DFT results

Cl–Si(O)–O–Si–CH3 dimers at +1% strain | VASP (PBE, half hole) | right-atom Si 2p BE shift 1.10 eV
ZnSe with 7% ZnS, doped with 10^16.35 cm⁻³ N, grown at 1000 °C with anion share 0.18 | HSE (33% exact exchange) defect energies in mass action | log10 p (cm^-3) 16.19
CuGaO2 doped to 10^20.3 cm⁻³ with magnesium, grown at 910 °C in 10^0 bar of hydrogen with anion and copper shares of 0.7 and 1 respectively, and subsequently annealed at 600 °C | Our DFT code (r2SCAN) (remark: hydrogen from H2 or its compound with the anion, whichever gives it the lower chemical potential) | log₁₀(compensating charge density/cm⁻³) 14.65 | solute supersaturation Δμ -0.616 eV
(111) ScNi2Ga surface (Fm-3m, No. 225), no spin | DFT (r2SCAN) | E_surf 1.73 J/m2
Rb2Pt3Tl5 (R-3m, No. 166) | DFT (r2SCAN) | heat of formation -0.23 eV atom⁻¹
BaYbSbH (P4/nmm) | r2SCAN+rVV10 | heat of formation -1.07 eV atom⁻¹
K2Si4O9 (P63/m) | DD-r2SCANH | calculated energy band gap 9.01 eV
+1.5%-strained Pt/Re(0001) at 170 °C | VASP (RPBE) | d-band centre (εd) -2.52 eV | minimum site-exchange energy with the second layer 0.22 eV | energy of CO adsorption -1.13 eV | frequency of the M–CO stretching mode for atop-bound CO 445 cm^-1 | C–O stretching frequency of atop CO 2064 cm^-1
Ge with 35% Si, doped with 10^20.35 cm⁻³ B and 10^20 cm⁻³ Sn, grown at 900 °C with 10^0 bar of hydrogen | VASP (PBEsol with hybrid band edges) | log10 p (cm^-3) 20.35 | acceptor ionisation energy 0.0141 eV | solute supersaturation Δμ 0.527 eV
PbLa2F2 (P-3m1, No. 164) | DFT (r2SCAN) | compression modulus 57 GPa
Au3TaTe4 (P-43m, No. 215) | hybrid DFT (HSE06) | calculated energy band gap 1.75 eV
(010) BaNiSn2 surface (Cmcm, No. 63), no spin | DFT (r2SCAN) | E_surf 0.74 J/m2
(112) tetragonal CsN3 surface | r2SCAN+rVV10 | ionization potential (IP) 4.61 eV
GaGeSe (P-3m1, No. 164) | r2SCAN+rVV10 | heat of formation -0.44 eV atom⁻¹
Ca3SiO (Pm-3m) | DFT-PBE | heat of formation -1.47 eV atom⁻¹
SrAgSF (Cmme, No. 67) | hybrid DFT (HSE06) | calculated minimum direct band gap 3.04 eV
Si: silicon with 2 Si added, structure cc2578 | Our DFT code (PBEsol) | E_rel (start = 0) 0.76 eV
MgGa2Se4 (I-42m, No. 121) | hybrid DFT (HSE06) | calculated energy band gap 2.21 eV; vs lab value: MgGa2Se4 (defect chalcopyrite-like, tetragonal, I-4): band gap = 2.96 eV (powder, 300 K, UV-Vis-NIR diffuse reflectance)
ThCo2Si2 (I4/mmm, No. 139) | DFT (r2SCAN) | theoretical density 8.62 g/cm³ | energy above the lowest-energy combination of other phases -103 meV/atom | cohesive energy 5.69 eV atom⁻¹ | D(EF) 0.52 per eV per atom
Na2Pd2Ag (Immm, No. 71) | DFT (r2SCAN) | heat of formation -0.04 eV atom⁻¹
DySiTe3 (P-31m), interstitial H | DFT (r2SCAN) (remark: 4f moments left out) | binding energy of a single interstitial H atom -0.75 eV | V(host + one H atom) − V(host) 18.8 Å^3 | change in total magnetization of the cell upon insertion of one H atom 0.00 μB
WSe2, doped with 10^20.7 cm⁻³ Nb, grown at 650 °C with anion share 0.3 | Our DFT code (r2SCAN) (remark: an upper limit) | log₁₀(compensating charge density/cm⁻³) 12
(101) Ba3Ca2LaSi3 surface (Pmmn, No. 59) | DFT-PBE | work function φ 2.32 eV
V2MoO8 (Pmmn) | r2SCAN+rVV10 | magnetic moment per atom 0.00 Bohr magnetons per atom
Cs2Pb2S3 (I213, No. 199) | DFT (r2SCAN) | theoretical density 4.31 g/cm³ | energy above the lowest-energy combination of other phases 16 meV/atom | cohesive energy 3.21 eV atom⁻¹
(010) BaTiO3 surface (Cmcm, No. 63) | r2SCAN+rVV10 | ionization potential (IP) 2.87 eV
SnSe2 (P-3c1) | r2SCAN+rVV10 | interlayer sliding barrier 0.44 meV/Å^2 | sliding energy barrier (higher value if there are two interlayer gaps) 0.44 meV/Å^2
Li2Er4H4S5 (R-3m, No. 166) | DFT-PBEsol | heat of formation -1.58 eV atom⁻¹
YAlO3 (R-3c, No. 167) | BEEF-vdW | V/N 10.4 Å3/atom; vs lab value: YAlO3 (P63/mmc): volume = 12.34 Å³/atom (diffraction)
(110) LuPd2Sn surface (Fm-3m, No. 225) | DFT (r2SCAN) | E_surf 1.16 J/m2
TbNi4Zn (F-43m, No. 216) | DFT (r2SCAN) (remark: 4f moments left out) | magnetic moment per atom 0.11 Bohr magnetons per atom
alpha-MgSO4 | DFT (r2SCAN) | V/N 11.0 Å3/atom; vs lab value: volume = 10.96 Å³/atom (4 K, diffraction)